Computed values

rock-salt LiBr (space group Fm-3m), at 5 GPa
functional: PET-OMAD-S (machine-learned potential)
compression modulus: 53 GPa
measured: LiBr (NaCl structure, Fm-3m) at ambient pressure: bulk modulus 23.8 GPa (298 K, adiabatic)

tetragonal ordered In0.5Al0.5P (space group P-4m2), ε_[100] = -2.4%, uniaxial
functional: GGA-PBEsol
E(ε) − E(0): 4.438 meV/atom
axial stress under uniaxial loading (tensile positive): -2.596 GPa

GaBP2 (space group R3m)
functional: PET-OMAD-S (machine-learned potential)
remark: without LO-TO splitting
top zone-centre optical mode: 706 cm^-1

TiAg3 (space group I4/mmm)
functional: GGA-PBE
average volume per atom: 17 A^3/atom

TiAl2Ru3 (space group P4/mmm)
functional: GGA-PBEsol
compression modulus: 224 GPa

beta-Li3N (space group P63/mmc), +3% axial strain along [1-100] at fixed cross-section
functional: PET-MAD-S 1.6+D3(BJ) (machine-learned potential)
E(ε) − E(0): 2.890 meV/atom
axial stress under uniaxial loading (tensile positive): 3.640 GPa

zincblende Si0.5Ge0.5 (space group F-43m), (001)-plane biaxial strain: -1%
functional: GGA-PBE
hole effective mass (harmonic mean over directions): 0.153 m₀

LiNi3H4 (space group Pm-3m)
functional: GGA-PBE
compression modulus: 153 GPa

pyrite-type MgTe2 (space group Pa-3)
functional: GGA-PBEsol
density: 5.412 g/cm3
average distance from each atom to its closest neighbor: 2.822 angstrom
lattice constant a: 7.000 angstrom
⟨d⟩ from the Mg site to its 6 NNs: 2.928 angstrom
measured: a = 7.025 Å (diffraction)

hexagonal Os (space group P63/mmc), under 6 GPa pressure
functional: GGA-PBE
ΘD (elastic): 476.5 K
measured: Os (P63/mmc) at ambient pressure: Debye temperature 500 K (compiled low-temperature limit)

cubic B4SbP3 (space group P-43m)
functional: DFT-LDA
hole effective mass (harmonic mean over directions): 0.294 m₀
E_mix (ref. BP and BSb, both F-43m): 111.8 meV/atom

rhombohedral ordered Hg0.5Mg0.5S (space group R3m)
functional: PET-OMAD-S (machine-learned potential)
compression modulus: 57 GPa

delafossite ScCuO2 (space group R-3m), under 5 GPa pressure
functional: PET-OMAD-S+D3(BJ) (machine-learned potential)
average volume per atom: 12 A^3/atom
measured: ScCuO2 (R-3m) at ambient pressure: volume 12.75 Å³/atom (diffraction)

cubic Ag (space group Fm-3m), +1.5% shear deformation between [110] and [001]
functional: AM05
remark: doubtful
density of electronic states g(E) within roughly 0.2 eV on either side of the Fermi level: 0.258 states/eV per atom
E(ε) − E(0): 0.443 meV/atom

cubic intermetallic NaLi2Bi (space group Fm-3m)
functional: GGA-PBEsol
density: 4.923 g/cm3
average distance from each atom to its closest neighbor: 2.997 angstrom
lattice constant a: 6.922 angstrom
⟨d⟩ from the Bi site to its 8 NNs: 2.997 angstrom

B2 HfRu
functional: r2SCAN meta-GGA
average volume per atom: 17 A^3/atom
measured: volume 16.90 Å³/atom (diffraction)

tetragonal indium aluminum phosphide InAl2P3 (space group I-4m2)
functional: DFT-LDA
calculated minimum direct band gap: 1.640 eV

Na5Li3Te4 (space group P-43m)
functional: GGA-PBEsol
density: 3.133 g/cm3
average distance from each atom to its closest neighbor: 3.005 angstrom
lattice constant a: 6.996 angstrom
mean bond length at the Li site for 4-fold coordination: 3.006 angstrom
mean bond length at the Na site for 4-fold coordination: 3.045 angstrom

TaZr2NbN4 (space group P-6m2)
functional: PET-MAD-S 1.6 (machine-learned potential)
remark: without LO-TO splitting
top zone-centre optical mode: 689 cm^-1

β-Si3N4, initial structure: P63/m
functional: r2SCAN meta-GGA
E_form: -1.3 eV per atom
measured: formation enthalpy -828 kJ/mol (powder, 298.15 K, fluorine combustion calorimetry)

rhombohedral silver bismuth sulfide AgBiS2 (space group R-3m)
functional: GGA-PBEsol
average volume per atom: 21 A^3/atom
measured: AgBiS2 (P-3m1): volume 22.79 Å³/atom (diffraction)

cubic intermetallic LuLi (space group Pm-3m), at the lattice parameters of LuAu
functional: PET-MAD-S 1.6 (machine-learned potential)
compression modulus: 83 GPa

marcasite-type FeSe2 (space group Pnnm)
functional: HSE06 hybrid DFT
calculated minimum direct band gap: 2.069 eV

cubic ordered Na1.75Li0.25O (space group P-43m)
functional: GGA-PBEsol
remark: doubtful: the cell and its end members may not have kept one structure
E_mix (ref. Li2O and Na2O, both Fm-3m): 44.37 meV/atom